First-principles data

[GGA-PBEsol] Heusler NbCo2Al (Fm-3m): DOS within ~0.4 eV of E_F = 0.529 states/eV per atom, spin polarization around the Fermi energy = 12.17 %, max. atomic spin moment m_s = 0.994 Bohr magnetons, magnetocrystalline anisotropy per atom (positive favours an easy axis over an easy plane) = 0.000 meV/atom, magnetocrystalline anisotropy constant K (K > 0 for an easy axis) = 0.000 MJ/m³, orbital moment of the most magnetic element = 0.034 Bohr magnetons; vs measured: ordered moment 0.67 μB (for Co)
[DFT-LDA] Zr3AlC2 MAX phase: DOS within ~0.4 eV of E_F = 0.313 states/eV per atom
[r2SCAN meta-GGA] La3AlO (Pm-3m), v_La[0] center, 40-atom cell: DOS within ~0.4 eV of E_F = 0.622 states/eV per atom
[r2SCAN meta-GGA] V2CoGa (P4/mmm), Va_Ga[0] center, 32-atom cell: DOS within ~0.4 eV of E_F = 1.052 states/eV per atom